{"formula": "B₂AsN", "sg": "P-4m2", "xc": "PET-MAD-S 1.6 (machine-learned potential)", "volume [Å³/atom]": 9.6}
{"formula": "NaN3", "sg": "R-3m", "case": "+2% uniaxial strain along [0001]", "xc": "GGA-PBEsol", "volume [Å³/atom]": 14.6}
{"formula": "InAlSb₂", "sg": "P3m1", "xc": "PET-OMAD-S (machine-learned potential)", "volume [Å³/atom]": 31.7}
{"formula": "AlB2-type magnesium diboride", "sg": "P6/mmm", "case": "-1.6% axial strain in the [0001] direction", "xc": "vdW-DF-cx", "volume [Å³/atom]": 9.6, "measured": "unstrained MgB2 (P6/mmm): volume = 9.68 Å³/atom (diffraction)"}
{"formula": "zinc-blende InAs", "sg": "F-43m", "case": "at 3 GPa", "xc": "DFT-LDA", "volume [Å³/atom]": 26.4, "measured": "InAs (F-43m) at ambient pressure: volume = 27.79 Å³/atom (diffraction)"}
{"formula": "GaAlSb₂", "sg": "P-4m2", "case": "(001) biaxial strain, ε = +1.2%", "xc": "PBE+D3", "volume [Å³/atom]": 30.3}
{"formula": "rocksalt caesium fluoride", "xc": "GGA-PBEsol", "volume [Å³/atom]": 26.4, "measured": "volume = 27.11 Å³/atom (diffraction)"}
{"formula": "LiCu2Si", "sg": "Fm-3m", "xc": "PET-OMAD-S (machine-learned potential)", "volume [Å³/atom]": 11.5, "measured": "volume = 12.04 Å³/atom (diffraction)"}
{"formula": "Cs₂PbCl₆ (caesium hexachloroplumbate(IV))", "sg": "Fm-3m", "case": "(001) biaxial strain, ε = +1.2%", "xc": "GGA-PBEsol", "volume [Å³/atom]": 31.8, "measured": "unstrained Cs2PbCl6 (Fm-3m): volume = 31.38 Å³/atom (diffraction)"}
{"formula": "rocksalt potassium fluoride", "xc": "GGA-PBE", "volume [Å³/atom]": 19.7, "measured": "volume = 19.11 Å³/atom (diffraction)"}
{"formula": "HfWSi", "sg": "P3m1", "xc": "GGA-PBEsol", "volume [Å³/atom]": 17.4}
{"formula": "Pt₂Si (diplatinum silicide)", "sg": "I4/mmm", "case": "(001) biaxial strain, ε = +1.5%", "xc": "GGA-PBEsol", "volume [Å³/atom]": 15.5, "measured": "unstrained Pt2Si (I4/mmm): volume = 15.49 Å³/atom (diffraction)"}
{"formula": "Y₂MgB₆", "sg": "R-3m", "xc": "GGA-PBEsol", "volume [Å³/atom]": 11.1}
{"formula": "CuAu-ordered GaAlN₂", "sg": "P-4m2", "case": "(001) biaxial strain, ε = +2.4%", "xc": "DFT-LDA", "volume [Å³/atom]": 10.9}
{"formula": "RuRh", "sg": "R-3m", "xc": "GGA-PBE", "volume [Å³/atom]": 13.9}
{"formula": "AgAlTe₂ (silver aluminum ditelluride)", "sg": "I-42d", "xc": "GGA-PBE", "volume [Å³/atom]": 31.4, "measured": "volume = 29.31 Å³/atom (diffraction)"}
{"formula": "PbHgO₂", "sg": "R-3m", "xc": "SevenNet-l3i5 (machine-learned potential)", "volume [Å³/atom]": 22.0}
{"formula": "rocksalt common salt", "case": "under 2 GPa pressure", "xc": "GGA-PBE", "volume [Å³/atom]": 21.5, "measured": "NaCl (Fm-3m) at ambient pressure: volume = 22.19 Å³/atom (diffraction)"}
{"formula": "wurtzite zinc monosulfide", "case": "under 5 GPa pressure", "xc": "GGA-PBE", "volume [Å³/atom]": 18.9, "measured": "ZnS (P63mc) at ambient pressure: volume = 19.81 Å³/atom (diffraction)"}
{"formula": "Cr3Si-type V₃Au", "xc": "GGA-PBEsol", "volume [Å³/atom]": 13.9, "measured": "V3Au (Pm-3m): volume = 15.57 Å³/atom (diffraction)"}
{"formula": "MgZn₂SSe₂", "sg": "I-4m2", "xc": "GGA-PBEsol", "volume [Å³/atom]": 22.4}
{"formula": "VGa₂", "sg": "P6/mmm", "xc": "GGA-PBEsol", "volume [Å³/atom]": 14.1}
{"formula": "BN", "sg": "F-43m", "case": "at 4 GPa", "xc": "GGA-PBEsol", "volume [Å³/atom]": 5.8, "measured": "BN (F-43m) at ambient pressure: volume = 5.91 Å³/atom (diffraction)"}
{"formula": "CdCl₂ (cadmium dichloride)", "sg": "R-3m", "xc": "PBE+D3(BJ)", "volume [Å³/atom]": 25.0, "measured": "volume = 24.94 Å³/atom (diffraction)"}
{"formula": "AlB₂N₃", "sg": "I-4m2", "case": "(100) biaxial strain, ε = -0.5%", "xc": "PET-OMat-S (machine-learned potential)", "volume [Å³/atom]": 7.3}
{"formula": "alpha-scandium", "case": "under 1.5 GPa pressure", "xc": "PW91", "volume [Å³/atom]": 23.8, "measured": "Sc (P63/mmc) at ambient pressure: volume = 25.00 Å³/atom (diffraction)"}
{"formula": "rocksalt calcium monotelluride", "xc": "PET-MAD-S 1.6 (machine-learned potential)", "volume [Å³/atom]": 32.6, "measured": "volume = 31.93 Å³/atom (diffraction)"}
{"formula": "MoAl2", "sg": "P6/mmm", "xc": "r²SCAN", "volume [Å³/atom]": 15.0}
{"formula": "beta-Li3N", "sg": "P63/mmc", "xc": "GGA-PBEsol", "volume [Å³/atom]": 8.4, "measured": "Li3N (P6/mmm): volume = 11.36 Å³/atom (diffraction)"}
{"formula": "defect chalcopyrite mercury selenogallate", "xc": "PET-OMAD-S (machine-learned potential)", "volume [Å³/atom]": 25.3}
{"formula": "zincblende zinc telluride", "case": "under 2 GPa pressure", "xc": "GGA-PBEsol", "volume [Å³/atom]": 27.0, "measured": "ZnTe (F-43m) at ambient pressure: volume = 28.22 Å³/atom (diffraction)"}
{"formula": "Ti₂PtAl", "sg": "I4/mmm", "xc": "GGA-PBEsol", "volume [Å³/atom]": 15.2}